Calculated properties

Formula	Space group	System	Method	Remark	Result	experiment
BiScSe3	P21/m, no. 11	-	HSE06 hybrid DFT	-	length of lattice vector a 6.709 angstrom; lattice constant b 3.988 angstrom; lattice constant c 11.09 angstrom; ρ 5.677 g/cm³; mean nearest-neighbour distance 2.720 angstrom; interaxial angle β in the conventional cell 104.6 deg	-
gallium antimonide (GaSb)	R-3m, no. 166	-	DFT (PBEsol)	-	average volume per atom 28.8 Å³ per atom	-
ordered Mg0.25Zn0.75Se0.25S0.25Te0.5	Pm, no. 6	-	DFT (PBEsol)	without LO-TO splitting	ω_max(Γ) 329 cm^-1	-
titanium trisulfide (TiS3)	Cmcm, no. 63	(010) biaxial strain, ε = -1.5%	rVV10	-	average volume per atom 18.9 Å³ per atom	unstrained TiS3 (P21/m): volume = 18.12 Å³/atom (293 K, diffraction)
Mg2GaSi	Amm2	-	DFT (PBEsol)	-	density of states within about 0.2 eV of the Fermi energy 0.232 states/eV per atom; ⟨vF⟩ 8.064 10⁵ m/s; GH 28.95 GPa; E_VRH 74.82 GPa; ħω_p (directional average) 4.906 eV; direction-averaged ρλ 18.77 10⁻¹⁶ Ω m²	-
AlCrNiTi	F-43m, no. 216	uniaxial ε_[001] = +2.4%, ε⊥ = 0	AM05+SOC	-	density of states within about 0.2 eV of the Fermi energy 1.837 states/eV per atom; maximum site-projected spin moment 2.196 μB; maximum absolute local orbital moment 0.021 μB	-
Ag2CdSeSiTe3	Cm, no. 8	(100) biaxial strain, ε = -2.4%	DFT (PBEsol)	without LO-TO splitting	ω_max(Γ) 383 cm^-1	-
AgAu2In2Sn	P-4m2, no. 115	(001) biaxial strain, ε = -1.5%	r2SCAN+SOC	-	density of states within about 0.2 eV of the Fermi energy 0.345 states/eV per atom; mean biaxial stress (tension positive) -0.647 GPa	-
HfZrZnIn	I4/mmm	-	DFT (PBEsol)	without LO-TO splitting	ω_max(Γ) 205 cm^-1	-
HfSeTe	P3m1	-	rVV10	-	average volume per atom 28.4 Å³ per atom	-
Mg3ScY2	P4/mmm, no. 123	-	PET-OMAD-S (machine-learned potential)	-	enthalpy of formation -0.07 eV/atom	-
B6Mo2Y	P6/mmm, no. 191	-	MACE-MPA-0 (machine-learned potential)	without LO-TO splitting	ω_max(Γ) 888 cm^-1	-
Al3TaTi2	Cmmm, no. 65	-	MS2	-	calculated Eg 0.00 eV	-
AuLa2LiO2Te2	P-4m2, no. 115	(001) biaxial strain, ε = -0.75%	HSE06 hybrid DFT	-	calculated Eg 1.95 eV	-
AlCaGa2Zn	I-4m2, no. 119	(001) biaxial strain, ε = +3%	HSE06 hybrid DFT	-	calculated Eg 0.00 eV	-
ordered Hf0.25Ti0.75Se2	P1, no. 1	-	MS0	-	me* 0.92 m_e	-
MoCuAl2	P4/mmm	-	DFT-LDA	-	density of states within about 0.2 eV of the Fermi energy 0.639 states/eV per atom; ⟨vF⟩ 3.232 10⁵ m/s; maximum site-projected spin moment 0.000 μB	-
AlIn5N6	P31m, no. 157	-	evGW@r2SCAN	-	calculated smallest direct gap 0.818 eV	-
MgZrO3	R-3c	-	rigid-ion Morse (force field)	-	average volume per atom 12.1 Å³ per atom	-
carbon dioxide (CO2)	P42/mnm, no. 136	pressure: 4 GPa	PBEsol+D3(BJ)	-	average volume per atom 11.1 Å³ per atom	CO2 (Pa-3) at ambient pressure: volume = 14.82 Å³/atom (150 K, diffraction)
CuMgO2	Cmme, no. 67	uniaxially strained by +3% along [010]	r2SCAN+D3(BJ)	-	density of states within about 0.2 eV of the Fermi energy 0.260 states/eV per atom; energy relative to the unstrained structure 5.418 meV per atom; σ_uniaxial (tensile > 0) 5.921 GPa	-
Al2PSb	R3m	-	HSE06 hybrid DFT	-	calculated smallest direct gap 1.211 eV	-
CGeSi6	R3m, no. 160	pressure: 5 GPa	HSE06 hybrid DFT	-	average volume per atom 17.3 Å³ per atom	-
ordered Mg0.5Cd0.25Zn0.25O	I-42m, no. 121	(001) biaxial strain, ε = +2.4%	r2SCAN+D3(BJ)	-	lowest zone-center optical phonon frequency (negative if imaginary) 127.1 cm^-1; relative permittivity εr (electronic contribution, averaged over directions) 3.705; zero-frequency electronic refractive index (directional average) 1.925	-
Al4CdSb4Se	R3m, no. 160	-	DFT (PBEsol)	-	enthalpy of formation -0.22 eV/atom	-
ordered CuGa0.5Al0.5Se2	I-4, no. 82	strained +3.6% in shear between [110] and [001]	PET-OMAD-S (machine-learned potential)	-	lowest zone-center optical phonon frequency (negative if imaginary) 58.98 cm^-1	-
C4Sn3Ti	P3m1, no. 156	-	LC-ωPBE	-	calculated Eg 5.99 eV	-
C2SiZr	P3m1, no. 156	-	DFT-LDA	-	me* 0.24 m_e	-
copper molybdate-III	-	(010) biaxial strain, ε = -4.5%	HSE12	not the ground state	maximum site-projected spin moment 0.798 μB; energy relative to the unstrained structure 30.90 meV per atom; mean biaxial stress (tension positive) -10.34 GPa	-
AgCaGaLa	F-43m, no. 216	-	PBEsol+D3	-	enthalpy of formation -0.48 eV/atom	-
AgAu5Fr2S4	P-1, no. 2	-	DD-PBE0	-	calculated Eg 2.68 eV	-
clausthalite (lead selenide)	-	(110) biaxial strain, ε = -1.2%	vdW-DF2	without LO-TO splitting	ω_max(Γ) 29 cm^-1	unstrained PbSe (Fm-3m): zone-centre TO phonon = 44 cm⁻¹ (300 K)